First-principles data

compound; space group; case; method; result; experiment
orthorhombic In2PAs; Pmn21, No. 31; -; GFN1-xTB (tight binding); bulk modulus 60 GPa; -
monoclinic cadmium metastannate (0 0 1); C2/m, No. 12; slab thickness = 21.1 Å; PBE; ionization energy 6.91 eV; -
monoclinic Ge3Si7; C2, No. 5; -; HSE06@PBE; "computed widest gap near the Fermi level 1.140 eV; computed gap between filled and empty levels 1.140 eV"; Si0.7Ge0.3 (alloy, amorphous): optical gap 1.5 eV (film, hydrogenated (a-SiGe:H), Tauc plot)
VNbS4; Pm; sheet, 2 layers; LDA; "density of states within about 0.2 eV of the Fermi level 0.864 states/eV per atom; spin polarisation near the Fermi level -13.60 %; largest spin moment on one atom 0.470 μB"; -
monoclinic SiGe (0 0 1); C2/m, No. 12; 13.4-Å-thick slab passivated with hydrogen; PET-OMat-S (machine-learned potential); surface energy relative to the bulk and H2 molecules 0.259 J/m²; -
trigonal potassium oxide; P-3, No. 147; Cl_{O} (6-fold site), on 1 of 9 sublattice sites; PBE; "mean distance from the doped site to its 6 nearest neighbours 3.346 Å; change in volume per atom 14.35 %"; -
monoclinic zirconium titanate (1 0 0); C2/m, No. 12; slab thickness = 10.3 Å; PBEsol; electron affinity 4.15 eV; -
wurtzite aluminum nitride; P63mc, No. 186; -; PBEsol; "shear modulus (Hill average) 119.1 GPa; Young's modulus (Hill average) 298.2 GPa; elastic constant C11 378.6 GPa; elastic constant C12 136.3 GPa; elastic constant C13 106.7 GPa; elastic constant C33 353.4 GPa"; shear modulus 135 GPa (isotropic average of measured elastic constants), Young's modulus 310 GPa (ceramic, 99.8% purity), C11 411 GPa (wurtzite, single crystal, Brillouin scattering), C12 149 GPa (wurtzite, 298 K), C13 99 GPa, C33 389 GPa